PBE run on YRu2Si2 [I4/mmm], Ce substituting for Y, 1 in 5 (remark: doubtful: it includes the strain energy of another functional's geometry) finished: substitution energy E_sub = 0.14 eV
PBE run on Ir-Co compound IrCo [R-3m], (11-20) face, film 5.3 angstroms in thickness (remark: not the ground state) finished: magnetic moment = 1.05 μB/atom
revPBE run on SnHfO4 (tin hafnium oxide) [I41md], (110) face, film 7.3 angstroms in thickness finished: conduction band minimum below the vacuum level = 5.01 eV
r²SCAN run on CsAsF6 (11-20) [R-3], film 7.4 angstroms in thickness finished: surface formation energy = 0.10 J/m2
PBEsol run on AgGaO2 (silver gallium oxide) [I-42d] finished: V/N = 13.4 Å³/atom [experiment: AgGaO2 (Pna21): volume = 13.59 Å³/atom (293 K, diffraction)]
GFN1-xTB (tight binding) run on SnSi4Ge5 [Cm], neutral Sn-on-Si antisite defect (site 4 of 4), 30-atom supercell finished: calculated largest energy gap near the Fermi level = 0.377 eV, calculated gap between the highest occupied and lowest unoccupied levels = 0.377 eV
HSE06 run on AgCdAsS3 [Cc] finished: calculated electronic band gap = 2.54 eV [experiment: AgCdAsS3 (C2/c): band gap = 2.2 eV (powder)]
PBE run on Ni-In compound Ni2In3 [P-3m1] finished: density of states N(E) averaged over approximately EF ± 0.2 eV = 0.350 states/eV per atom
PBEsol run on AlIn3P3As [Amm2] finished: V/N = 24.6 Å³/atom
LDA run on MgZnRh4O8 [F-43m] finished: average electron effective mass = 0.52 m₀
revPBE run on w-BN [P63mc], (11-20) surface, 5.1 Å film finished: valence band maximum below the vacuum level = 6.45 eV
LDA run on zinc-blende CdSe, Te incorporated on the Se sublattice, site fraction 1/16 finished: substitution energy E_sub = 0.43 eV
PBE run on Hf2TiC3 (hafnium titanium carbide) [P2/m], Sc incorporated on the Hf sublattice (site 2 of 3), Sc doping level: 25% finished: density of states N(E) averaged over approximately EF ± 0.4 eV = 0.222 states/eV per atom
PBE run on W3Pd2GeSi3 [Fmm2] (remark: doubtful: the cell and its end members may not have kept one structure) finished: energy relative to the composition-weighted average of WGeSi and WPdSi in their I4mm forms = 126.1 meV atom⁻¹
revPBE run on HfZrN2 (hafnium zirconium nitride) [P-6m2] finished: density of states N(E) averaged over approximately EF ± 0.2 eV = 0.255 states/eV per atom
PBE run on MoB4 [Immm], (110) surface, 10.1 Å film finished: density of states N(E) averaged over approximately EF ± 0.2 eV = 0.241 states/eV per atom